Computed values

Formula, Space group, System, Method, Remark, Calculated bandgap energy [eV], experiment
rock-salt MgSe, Fm-3m, -0.75% uniaxial strain along [110], HSE06@PBE, -, 2.6, "unstrained MgSe (zinc blende, F-43m): band gap 4.05 eV (300 K)"
Ni2CuAg, F-43m, at the lattice parameters of Ni2CuSn, r2SCAN+rVV10, -, 0.0, -
Pb4C3Ge, P-4m2, "(001) biaxial strain, ε = -3%", PBEsol, -, 0.0, -
epsilon-FeSi, P213, -, GW (G₀W₀@PBE), "doubtful: the step to a band edge, which was taken from another method's bands, may not hold here", 0.2, "band gap 0.06 eV (cubic, approximate, below 100 K; gap closes at higher temperature)"
Ag6GaBi, Pmm2, "(001) biaxial strain, ε∥ = -2.25%, ε⊥ = 0", PBEsol, -, 0.0, -
GeSn3O4, -, ultrathin sheet, GLLB-SC, -, 4.5, -
Hf2ZrNbO8, R3m, -, PBEsol, -, 0.0, -
Sn2Si3Ge5, R3m, +2.25% shear deformation between [010] and [001], rVV10, -, 0.0, -
MnZrO3, R-3, -, PBE, -, 2.0, -
Bi2O2Se, I4/mmm, +4.5% shear deformation between [100] and [001], r2SCAN+rVV10, -, 0.8, -
K2CuSbCl6, Fm-3m, -, RPBE, -, 0.8, -
TiGeSi2N4O2, P1, -, GLLB-SC, -, 4.6, -
TiSnTaS6, P3m1, +1% biaxial strain in the (0001) plane, r2SCAN, -, 0.0, -
SnGe2Te3, I4/mmm, under 6 GPa, PBEsol, -, 0.0, -
AlBNAs, P-6m2, -, optB88-vdW, -, 0.8, -
GeSiN2O, P21, -, LDA, -, 3.9, -
BaSrHf2O6, P4/mmm, -, RPBE, -, 3.9, -
MnFeCo2Ni4, P-4m2, -, RPBE, -, 0.0, -
SnC8Si, P1, "P1-type order, 60% pairs of dissimilar atoms", HSEsol, -, 1.4, -
Cr3GaB4, Pmmm, +3.6% biaxial strain in the (001) plane, PBEsol, -, 0.0, -
SrPbHf2O6, Pmm2, at the lattice parameters of BaPbHf2O6, PBE, -, 3.3, -
Hg4Sb, R-3m, at the lattice parameters of Hg4As, PBE, -, 0.0, -
MnZnO2, P3m1, -, TPSS, not the ground state, 0.0, -
Ru3Ni, Pmmm, under 5 GPa, PW91, -, 0.0, -
beta-TeO3, -, +2.25% shear deformation between [0001] and [11-20], PBE+D4, -, 1.3, "unstrained TeO3 (VF3-type rhombohedral (phase I, beta-TeO3), R-3c): band gap 3.25 eV (powder)"
AuPb4, Ccce, starting from the Ccca structure, PBEsol, -, 0.0, -
Ge3Si3N8, C2, uniaxial strain ε = +2.4% along [001], PBE+D3(BJ), -, 3.2, -
MgZnO2, P3m1, "(0001) biaxial strain, ε = +0.5%", HSE06@PBE, -, 3.5, Mg0.5Zn0.5O (alloy): band gap 4.5 eV (film)
SmNiFeSn2, I-4m2, under 4 GPa, PBEsol, -, 0.0, -
Ba4Zn2AsPBi2, Cm, -, HSE06@PBE, -, 0.9, -
YSc2N3, Immm, +1% uniaxial strain along [100], WC, -, 0.0, -
IrNi7Ge2Si6, Pm, -, PBE, -, 0.0, -